Crystal  Space group  System  experiment  Theory  Average volume per atom [A^3/atom]
AlB3N4  P-6m2  external pressure of 0.5 GPa  -  r²SCAN+D4  11
YMn3Nb3Ge6  P6mm  +1.6% biaxial strain in the (0001) plane  -  GGA-PBEsol  16
Ti3NiSi4  Pm  at 2.5 GPa  -  PET-OMat-S (machine-learned potential)  14
matlockite-type SrFBr  -  -  -  rev-vdW-DF2  22
ZrAu2  I4/mmm  -  -  GGA-PBE  19
IrCu3N  Pm-3m  -  -  SevenNet-0 (machine-learned potential)  12
hexagonal FeTe  P63/mmc  -  volume = 17.67 Å³/atom (diffraction)  GGA-PBE  19
arsenous iodide  R-3  +1.6% uniaxial deformation along [1-100]  unstrained AsI3 (R-3): volume = 40.19 Å³/atom (diffraction)  rev-vdW-DF2  37
Sr2SnTiO6  Pmm2  -  -  SevenNet-l3i5 (machine-learned potential)  13
HfTiO4  P-4m2  at 12 GPa  -  r²SCAN  10
CaLaSn6  P4/mmm  +2% equibiaxial strain in (110)  -  GGA-PBEsol  27
γ-CuTi-type TiAg  -  -1.5% uniaxial deformation along [100]  unstrained TiAg (P4/mmm): volume = 17.17 Å³/atom (diffraction)  GGA-PBEsol  16
Gd2SiMoO8  I-4  -1.5% equibiaxial strain in (001)  -  CHGNet 0.3.0 (machine-learned potential)  12
elemental rhodium  -  -  volume = 13.75 Å³/atom (diffraction)  AM05  14
IrPt2NiSi4  Pm  -  -  GGA-PBE  14
BeSiAs2  R3m  -  -  PET-MAD-S 1.6 (machine-learned potential)  19